Computed values

In the lab, GeBr4 (P21/c) shows a = 10.183, b = 6.779, c = 10.292 Å (single crystal, 93 K, single-crystal X-ray diffraction, on the paper's own axes). r²SCAN+D3(BJ) predicts that β-tetrabromogermane (external pressure of 2 GPa) has a lattice constant a of 9.592 Å, a lattice constant b of 6.440 Å, a lattice constant c of 9.678 Å, a density of 4.448 g/cm³, a mean distance to the nearest neighbour of 2.273 Å and a shortest distance from Br to its first shell of neighbours of 2.270 Å.